Calculations on S substituting for Br in Te6O11Br2 (Cmcm) (1 in 4) with r2SCAN+rVV10 yield a net μ_spin per cell of 1 μB and a largest single-site spin moment (m_max) of 0.704 μB.
Calculations on a neutral vacancy on the As sublattice (4-fold site) in RbZn₄As₃ (P4/mmm) (32-atom cell) with DFT (PBEsol) yield an average displacement of first-nearest-neighbor atoms away from the defect site of -0.194 angstrom and a largest displacement magnitude among host-lattice atoms of 0.198 angstrom.
Calculations on a neutral In antisite on the P site (next to 1 Al and 3 In) in ordered In₀.₆Al₀.₄P₀.₄As₀.₆ (Cm) (30-atom cell) with DFT (PBE) (remark: doubtful: the moment doesn't fit the electron count, so bands are partly filled on this k-mesh) yield a net μ_spin per cell of 1.098 μB and a largest single-site spin moment (m_max) of 0.159 μB.
Calculations on the (11-20) surface of CaZn2Sb2 (P-3m1) (8.7 Å film) with DFT-LDA yield an electron affinity of 3.52 eV.
With DFT (PBE), we obtain for a (112̄0)-oriented surface of CoAg (P6̄m2) (5.4 Å film) a magnetic moment of 0.89 μB per atom.
Calculations on the (110) surface of VFe (Pm-3m) (6.0 Å film) with DFT (PBEsol) yield a DOS near EF (about ±0.2 eV) of 0.957 states/eV per atom and a spin polarisation of the electronic states near the Fermi level of 1.59 %.
Calculations on FePdSi₄ (R3̄m) with SevenNet-l3i5 (machine-learned potential) yield a mean atomic volume of 14.2 A^3/atom.
Calculations on a (001)-oriented surface of rutile OsO₂ (8.0 Å film) with DFT (PBEsol) yield a calculated E_gap of 0.00 eV.
With DFT-LDA, we obtain for a thin film exposing the (111) face of W (about 7 Å thick, with Fe for the outermost W) a DOS near EF (about ±0.2 eV) of 1.093 states/eV per atom, a spin polarisation of the electronic states near the Fermi level of -17.49 % and a largest single-site spin moment (m_max) of 2.112 μB.
Calculations on a (100)-oriented surface of SbVO₄ (I4̄m2) (3.9 Å film) with DFT (PBE) yield an electron affinity of 4.34 eV.
With DFT (PBE), we obtain for a (112̄0)-oriented surface of NbMoCN (P6₃mc) (7.3 Å film) a DOS near EF (about ±0.2 eV) of 0.665 states/eV per atom.
With r2SCAN meta-GGA, we obtain for ordered TiSe₀.₅S₀.₅ (Imm2) (remark: doubtful: it includes the strain energy of another functional's geometry) an E_form of -1.45 eV/atom.
Calculations on In3GaTe2Se2 (P3m1) with HSE06@PBE yield a calculated largest gap near EF of 0.777 eV and a calculated gap between the highest occupied and lowest unoccupied levels of 0.777 eV.
Calculations on a (110)-oriented surface of anatase IrO₂ (8.2 Å film) with r2SCAN+D3(BJ) yield a γ_surf of 2.01 J m-2.
Calculations on ordered Al₀.₇₅Ga₀.₂₅Se (I4̄2m) with DFT (PBEsol) yield an E_form of -0.37 eV/atom.
With DFT-LDA, we obtain for Ti₃Cr₃S (Cm) a minimum atomic pair distance r_min of 2.194 angstrom.
Calculations on a (010)-oriented surface of ordered Zr₀.₅Ti₀.₅Si₂ (Pmmn) (5.4 Å film) with DFT-LDA (remark: doubtful) yield a DOS near EF (about ±0.2 eV) of 0.503 states/eV per atom.
With WC, we obtain for TaNb₂Ru₉ (P4/mmm) a DOS near EF (about ±0.4 eV) of 1.139 states/eV per atom.
With DFT (PBE), we obtain for AlIn7P6As2 (C2) a hole effective mass (harmonic mean over directions) of 0.100 m0, a polycrystalline shear modulus in the Voigt-Reuss-Hill approximation of 31.15 GPa, a Hill Young's modulus EH of 79.48 GPa, a maximum phonon frequency at Γ (simulation cell) of 385.4 cm^-1 and a mixing energy relative to In₄P₃As and Al₄P₃As in the I212121 structure of 3.303 meV per atom.
Calculations on a (112̄0)-oriented surface of HfSiC₂ (R3m) (6.6 Å film) with DFT (PBE) yield an electron affinity of 2.92 eV.
Calculations on Br substituting for Se (site 2 of 3) in HfSnSSe3 (P3m1) (16.7% Br) with PBE0 yield a calculated gap between the highest occupied and lowest unoccupied levels of 0.000 eV.
With DFT-LDA, we obtain for a (112̄0)-oriented surface of VSiC₂ (R3m) (6.2 Å film) a work function Φ of 4.65 eV.
With vdW-DF-C09, we obtain for TaSnSe4 (P2/m) a mean atomic volume of 24.6 A^3/atom.
Calculations on a (101̄0)-oriented surface of Cd₃SSe₂ (P3̄m1) (10.2 Å film) with DFT (PBEsol) yield a DOS near EF (about ±0.2 eV) of 0.074 states/eV per atom.
With DFT (PBE), we obtain for As replacing Se in ordered SnS₁.₅Se₀.₅ (Ima2) (1 in 4) (remark: doubtful) an energy of substitution of 1.61 eV.
Calculations on Mn₃O₄ (I4₁/amd) with DFT (PBE) yield a largest single-site spin moment (m_max) of 4.475 μB. Experimentally, it has an ordered moment of 4.65 μB (for Mn, the largest, on the Mn²⁺ site, at 4.2 K, by neutron diffraction).
Calculations on the (010) surface of HfTiO4 (P21/m) (3.8 Å film) with optB88-vdW yield an electron affinity of 3.74 eV.
With DFT (PBEsol), we obtain for a (110)-oriented surface of TaNiSi (F4̄3m) (9.9 Å film) a γ_surf of 2.05 J m-2.
With r2SCAN+rVV10, we obtain for a (110)-oriented surface of VNbO₄ (I4₁md) (4.7 Å film) a largest single-site spin moment (m_max) of 1.452 μB.
With DFT-LDA, we obtain for a (001)-oriented surface of ordered CoGe₀.₅Si₀.₅ (P2₁) (13.4 Å film) a mean nearest-neighbour distance of 2.274 angstrom, an extent of the slab's atomic coordinates along the surface normal of 12.69 angstrom and a minimum atomic pair distance r_min of 2.183 angstrom.
Calculations on Mn₂Co₄GaSi (R3̄m) with DFT (PBEsol) yield a lattice parameter along the a axis of 3.955 angstrom and a c-axis lattice parameter of 19.39 angstrom.
With PBE+U, we obtain for ZnNi3TiSiO8 (R3m) a largest single-site spin moment (m_max) of 1.790 μB.